Mg5ZnO6 (Cmmm)
functional: HSE
theoretical min. direct gap: 5.721 eV

periclase (magnesium oxide), (110)-oriented surface, 13.5 Å thick layer
functional: GGA-PBEsol
theoretical min. direct gap: 2.117 eV
lab value: bulk MgO (Fm-3m): band gap = 7.8 eV

ZrSn2PtSe8 (P2/m)
functional: LAK
theoretical min. direct gap: 0.806 eV

Mo4Se5S3 (Cm), sheet, 2 layers
functional: r²SCAN
theoretical min. direct gap: 1.553 eV